DFT results

1. Zr<sub>4</sub>CdGa (I422), +2% uniaxial strain along [110], other dimensions held: HSEsol+SOC DOS near E<sub>F</sub> (about ±0.2 eV) 0.581 states/eV per atom, ΔE vs. the undeformed cell 4.809 meV atom⁻¹, uniaxial stress (tension positive) 3.582 GPa
2. Rh3NiAl4 (P4/mmm): WC average volume per atom 13.0 Å³ per atom
3. B1 AlP: GGA-PBEsol average volume per atom 16.0 Å³ per atom
4. MgTe (F-43m): DFT-LDA average volume per atom 32.2 Å³ per atom [observed: MgTe (P63mc): volume 33.00 Å³/atom (diffraction)]
5. In<sub>8</sub>P<sub>7</sub>As (R3m): PET-OMAD-S (machine-learned potential) average volume per atom 25.8 Å³ per atom
6. La<sub>2</sub>Ni<sub>3</sub>Ge (P-6m2), +1% biaxial strain in the (0001) plane: DFT-LDA average volume per atom 19.0 Å³ per atom
7. BeZnGe<sub>2</sub>Sb<sub>3</sub>P (P1): r2SCAN meta-GGA (remark: doubtful) CBM effective mass 0.20 m_e
8. BaSrSc2Se6 (Cm): GGA-PBEsol transverse wave speed c<sub>T</sub> in a polycrystalline solid 1.761 km/s, Debye temperature Θ<sub>D</sub> from the average sound velocity 192.7 K
9. Ni<sub>7</sub>Ag (Fm-3m): GGA-PBEsol total magnetic moment per atom 0.49 μB/atom
10. Au<sub>2</sub>SnSSe<sub>2</sub> (Cmc2<sub>1</sub>), on the lattice of Ag2SnSSe2: HSE06 hybrid DFT calculated minimum direct energy gap 0.403 eV
11. hexagonal Gd2O2S (P-3m1): mBEEF total magnetic moment per atom 2.80 μB/atom
12. Sc<sub>6</sub>O (P-31m), -3% uniaxial strain along [0001]: HSE06 hybrid DFT (remark: without LO-TO splitting) highest Γ-point phonon frequency 352 cm^-1
13. InAl3AsSb3 (R3m): r2SCAN meta-GGA crystal density 4.535 g/cm3, average nearest-neighbor distance 2.617 Å, unit-cell edge length a 4.345 Å, lattice parameter c 42.72 Å, ⟨d<sub>NN</sub>⟩ (In site, 4-fold coordination) 2.766 Å
14. SrLa<sub>2</sub>TiO<sub>6</sub> (C2/m): MACE-MPA-0+D3(BJ) (machine-learned potential) lowest optical phonon frequency at Γ (imaginary shown as negative) -63.06 cm^-1
15. Li3AgBr2 (I4/mmm): GGA-PBEsol lowest optical phonon frequency at Γ (imaginary shown as negative) 32.46 cm^-1
16. CaS<sub>2</sub> (Immm), on the lattice of BaS2: HSE06 hybrid DFT calculated E<sub>g</sub> 1.83 eV
17. CuPt<sub>4</sub> (I4/m): DFT-LDA DOS near E<sub>F</sub> (about ±0.2 eV) 1.289 states/eV per atom
18. Zr<sub>3</sub>PtS<sub>4</sub>Se<sub>2</sub>Te<sub>2</sub> (P1): BEEF-vdW calculated minimum direct energy gap 0.675 eV
19. K<sub>3</sub>RbSeTe (R3m): r2SCAN meta-GGA crystal density 2.629 g/cm3, average nearest-neighbor distance 3.399 Å, unit-cell edge length a 5.684 Å, lattice parameter c 27.72 Å, average distance between Rb and its 4 nearest neighbours 3.496 Å, average distance between K and its 4 nearest neighbours 3.470 Å
20. Cs<sub>2</sub>HfBr<sub>5</sub>I (I4mm), -1% uniaxial strain along [110]: r2SCAN meta-GGA average transverse strain 0.348 %
21. RbLiTeI6 (P312): PET-MAD-S 1.6 (machine-learned potential) elastic stiffness c44 6.93 GPa, Poisson's ratio from the Hill-averaged bulk and shear moduli 0.238, speed of sound (longitudinal, polycrystalline) 2.246 km/s, transverse wave speed c<sub>T</sub> in a polycrystalline solid 1.317 km/s, Debye temperature Θ<sub>D</sub> from the average sound velocity 120.5 K
22. Ti<sub>3</sub>ReAu<sub>2</sub> (P4/mmm): HSE06 hybrid DFT average volume per atom 16.4 Å³ per atom
23. CaZnSn (F-43m): HSE06 hybrid DFT lowest optical phonon frequency at Γ (imaginary shown as negative) 151.3 cm^-1
24. HgSnBiSb (I2<sub>1</sub>2<sub>1</sub>2<sub>1</sub>): GGA-PBEsol formation energy 0.09 eV atom⁻¹
25. InAlB2Sb4 (Pmm2): r2SCAN meta-GGA formation energy 0.27 eV atom⁻¹
26. PdInO2 (R-3m): SevenNet-0 (machine-learned potential) Hill shear modulus 23.31 GPa, E<sub>VRH</sub> 65.91 GPa, elastic stiffness c11 149.1 GPa, elastic stiffness c12 90.98 GPa, elastic stiffness c13 114.4 GPa, elastic stiffness c33 281.4 GPa
27. Sc<sub>3</sub>Ir<sub>2</sub>Zn (P4/mmm): HSE06 hybrid DFT formation energy -0.99 eV atom⁻¹
28. Ca<sub>4</sub>SeTe<sub>3</sub> (R3m): PET-OMat-S (machine-learned potential) bulk modulus K 26 GPa
29. Mo3Pb (Pm-3n): WC average volume per atom 16.9 Å³ per atom
30. Be<sub>2</sub>C<sub>3</sub> (Pnnm): HSE06 hybrid DFT calculated minimum direct energy gap 3.073 eV
31. MoAs (P-6m2), -2% uniaxial strain along [0001]: rMS-RPBEl basal-plane ρλ 13.66 10⁻¹⁶ Ω m², bulk resistivity × MFP, c direction 10.44 10⁻¹⁶ Ω m², ΔE vs. the undeformed cell 6.173 meV atom⁻¹, uniaxial stress (tension positive) -6.222 GPa
32. Zn6HfO8 (Fm-3m): r2SCAN+D3(BJ) average volume per atom 10.6 Å³ per atom